First-principles data

Calculations on NiCoO2 [R-3m] (+1.5% uniaxial strain along [0001], other dimensions held) with PBEsol yield an average nearest-neighbor distance of 2.070 Å, a smallest first-neighbour distance of nickel of 2.062 Å and a maximum first-shell Ni–neighbour separation r_max of 2.062 Å.
Calculations on PdEuSi3 [Cmmm] with PBE+U yield a cell length a of 4.068 Å, a lattice constant b of 22.41 Å and a unit-cell parameter c of 4.255 Å.
Calculations on Nb with PBEsol yield an atomic volume of 17 Å³ per atom. Experimentally, Nb (Im-3m) has a volume of 18.56 Å³/atom (diffraction).
With HSE06@PBE, we obtain for PbSi4C7 [P-6] (-0.75% uniaxial strain along [1-100]) a theoretical minimum vertical band gap of 0.722 eV.
Calculations on HgPBr [Cm] with r2SCAN+rVV10 yield an electronic density of states near the Fermi level (within about 0.2 eV) of 0.086 states/eV per atom.
Calculations on cubic WO3 with PBEsol (remark: doubtful) yield a harmonic mean of the directional hole effective masses of 1.671 m_0.
With PBEsol, we obtain for brannerite-type MnV2O6 [C2/m] (-2% biaxial strain in the (010) plane) a net magnetization of 0.6 Bohr magnetons per atom.
Calculations on ordered W0.25Mo0.75O2 [Pmm2] with HSE06@PBE yield a theoretical minimum vertical band gap of 2.151 eV.